{"formula": "ordered GaP0.25As0.5Sb0.25", "sg": "P3m1", "xc": "GFN1-xTB (tight binding)", "lowest zone-center optical phonon frequency (negative if imaginary) [cm⁻¹]": 26.64}
{"formula": "MoSTe", "case": "sheet, +2% biaxial strain in its plane", "xc": "PET-OMat-S (machine-learned potential)", "lowest zone-center optical phonon frequency (negative if imaginary) [cm⁻¹]": 156.1}
{"formula": "Pd1 Pt1 Zn2", "sg": "Pmmm", "xc": "PET-OMAD-S (machine-learned potential)", "lowest zone-center optical phonon frequency (negative if imaginary) [cm⁻¹]": 92.45}
{"formula": "alpha-LiAlO2", "sg": "R-3m", "xc": "PBE", "lowest zone-center optical phonon frequency (negative if imaginary) [cm⁻¹]": 230.8, "⟨ε∞⟩": 3.101}
{"formula": "ordered Hg0.5Cd0.5Se", "sg": "P3m1", "case": "+3% shear strain between [1-100] and [0001]", "xc": "Stillinger-Weber (force field)", "lowest zone-center optical phonon frequency (negative if imaginary) [cm⁻¹]": 58.58}
{"formula": "Al1 Ge2 O6 Ta1", "sg": "P4/mmm", "xc": "PBE", "lowest zone-center optical phonon frequency (negative if imaginary) [cm⁻¹]": -250.2}
{"formula": "pyrargyrite (Ag3SbS3)", "sg": "R3c", "xc": "PBE", "lowest zone-center optical phonon frequency (negative if imaginary) [cm⁻¹]": 14.61, "⟨ε∞⟩": 8.630, "isotropically averaged refractive index n(λ → ∞)": 2.938, "lab value": "refractive index = 3.1 (pyrargyrite, at 589 nm)"}
{"formula": "ordered CdSe0.5Te0.5", "sg": "P3m1", "case": "+2.25% biaxial strain in the (0001) plane", "xc": "SevenNet-l3i5 (machine-learned potential)", "lowest zone-center optical phonon frequency (negative if imaginary) [cm⁻¹]": 30.97}
{"formula": "Al1 Cd1 S4 Sb1", "sg": "I-4", "xc": "PET-OMAD-S (machine-learned potential)", "lowest zone-center optical phonon frequency (negative if imaginary) [cm⁻¹]": 47.56}
{"formula": "Al1 Bi1 Ga2 O6", "sg": "Cm", "xc": "PBEsol", "lowest zone-center optical phonon frequency (negative if imaginary) [cm⁻¹]": 67.48}
{"formula": "As1 Ca2 H1", "sg": "P4/mmm", "xc": "PBEsol", "lowest zone-center optical phonon frequency (negative if imaginary) [cm⁻¹]": 50.62}
{"formula": "ordered Ge0.125Si0.875", "sg": "P-43m", "case": "-2.25% biaxial strain in the (001) plane", "xc": "SCAN", "lowest zone-center optical phonon frequency (negative if imaginary) [cm⁻¹]": 116.8}
{"formula": "HfSTe", "case": "sheet, -1% biaxial strain in its plane", "xc": "PBEsol", "lowest zone-center optical phonon frequency (negative if imaginary) [cm⁻¹]": 90.20}
{"formula": "γ-TiH", "sg": "P42/mmc", "case": "+3% biaxial strain in the (001) plane, other dimensions held", "xc": "PET-OMAD-S (machine-learned potential)", "lowest zone-center optical phonon frequency (negative if imaginary) [cm⁻¹]": 182.7}
{"formula": "Mn1 Si2 Ti1", "sg": "P21", "xc": "PET-OMat-S (machine-learned potential)", "lowest zone-center optical phonon frequency (negative if imaginary) [cm⁻¹]": 135.2}
{"formula": "Ca2 Fe1 Nb1 O6", "sg": "Amm2", "xc": "PET-OMat-S (machine-learned potential)", "lowest zone-center optical phonon frequency (negative if imaginary) [cm⁻¹]": -38.85}
{"formula": "Si8 Ta1 W3", "sg": "P2/m", "xc": "PET-OMAD-S (machine-learned potential)", "lowest zone-center optical phonon frequency (negative if imaginary) [cm⁻¹]": 134.4}
{"formula": "ordered Ta0.5Nb0.5As0.5P0.5", "sg": "Cm", "xc": "SevenNet-l3i5 (machine-learned potential)", "lowest zone-center optical phonon frequency (negative if imaginary) [cm⁻¹]": 87.33}
{"formula": "ordered Si0.5Sn0.5", "sg": "P63mc", "case": "+2% uniaxial strain along [1-100], other dimensions held", "xc": "PBEsol", "lowest zone-center optical phonon frequency (negative if imaginary) [cm⁻¹]": 46.02}
{"formula": "Fe1 Se1", "case": "2D sheet, +3% biaxial strain in its plane", "xc": "PET-OMat-S (machine-learned potential)", "lowest zone-center optical phonon frequency (negative if imaginary) [cm⁻¹]": 125.2}
{"formula": "Ru1 Ti1", "sg": "P4/nmm", "xc": "PET-OMat-S (machine-learned potential)", "lowest zone-center optical phonon frequency (negative if imaginary) [cm⁻¹]": 74.87}
{"formula": "Al2 Mo1", "sg": "I4/mmm", "xc": "PBE", "lowest zone-center optical phonon frequency (negative if imaginary) [cm⁻¹]": 238.7}
{"formula": "ordered In0.5Sc0.5N", "sg": "P-4m2", "case": "on the lattice of GaScN2", "xc": "PBEsol", "lowest zone-center optical phonon frequency (negative if imaginary) [cm⁻¹]": 121.9, "⟨ε∞⟩": 6.583}
{"formula": "Na2PdC2", "sg": "P-3m1", "case": "+2.4% biaxial strain in the (0001) plane, other dimensions held", "xc": "PBEsol", "lowest zone-center optical phonon frequency (negative if imaginary) [cm⁻¹]": 81.26}
{"formula": "Ge3As4", "sg": "I-43d", "xc": "r2SCAN", "lowest zone-center optical phonon frequency (negative if imaginary) [cm⁻¹]": 54.03}
{"formula": "Mo1 Nb3 S7 Se1", "sg": "P3m1", "xc": "GFN1-xTB (tight binding)", "remark": "doubtful: it relaxed to a cell whose proportions differ from the given one's by over 8%", "lowest zone-center optical phonon frequency (negative if imaginary) [cm⁻¹]": -34.51}
{"formula": "Nb1 Ru4 Ta2 Ti1", "sg": "Cmmm", "xc": "PET-OMAD-S (machine-learned potential)", "lowest zone-center optical phonon frequency (negative if imaginary) [cm⁻¹]": 44.22}
{"formula": "KCuCrN2", "sg": "P-4m2", "xc": "PET-OMat-S (machine-learned potential)", "lowest zone-center optical phonon frequency (negative if imaginary) [cm⁻¹]": 76.33}
{"formula": "TiMo2N3", "sg": "P-6m2", "xc": "PBE", "lowest zone-center optical phonon frequency (negative if imaginary) [cm⁻¹]": 97.13}
{"formula": "BaCaZr2O6", "sg": "Amm2", "xc": "SevenNet-l3i5 (machine-learned potential)", "lowest zone-center optical phonon frequency (negative if imaginary) [cm⁻¹]": -93.86}
{"formula": "rock-salt CaO", "sg": "Fm-3m", "case": "+2% biaxial strain in the (001) plane", "xc": "r2SCAN+D3(BJ)-ATM", "lowest zone-center optical phonon frequency (negative if imaginary) [cm⁻¹]": 242.0, "⟨ε∞⟩": 3.512, "lab value": "unstrained CaO (Fm-3m): electronic permittivity = 3.27"}
{"formula": "ordered Sn0.25Si0.25Ge0.5", "sg": "Pmm2", "case": "at 2 GPa", "xc": "PET-MAD-S 1.6 (machine-learned potential)", "lowest zone-center optical phonon frequency (negative if imaginary) [cm⁻¹]": 72.28}